Calculated properties

| Formula | Symmetry | Case | Theory | Result | observed |
|---|---|---|---|---|---|
| Nb3Mo2CN4 | Amm2 | - | DFT-PBE | volume 10.7 Å³/atom | - |
| monoclinic Nb4Ta2AsP5 | Cm | under uniaxial strain of +2% in the [010] direction | DFT (r2SCAN) | distance from Ta to its farthest first-shell neighbor 2.613 angstrom; mean strain normal to the load axis -0.628 % | - |
| cubic GeFe2O4 | Fd-3m | antiferromagnetic order between adjacent (001) planes | DFT-PBEsol | volume 10.4 Å³/atom | GeFe2O4 (Fd-3m): volume = 10.63 Å³/atom (diffraction) |
| hexagonal Na6CS | P-6m2 | - | DFT-PBEsol | calculated bandgap energy 0.00 eV | - |
| tetragonal MnNaAs | P4/nmm | - | TASK | calculated bandgap energy 1.38 eV | - |
| ZrSiC2 | P63mc | - | DFT-PBEsol | m_h* (harmonic average over directions) 0.703 m₀ | - |
| orthorhombic InTl10GdBa2 | Immm | - | PBE+U | magnetic moment 0.00 μB/atom | - |
| rock-salt RbI | Fm-3m | - | DFT (r2SCAN) | calculated smallest valence-to-conduction band gap at the same k-point 4.442 eV | band gap = 6.1 eV (rocksalt) |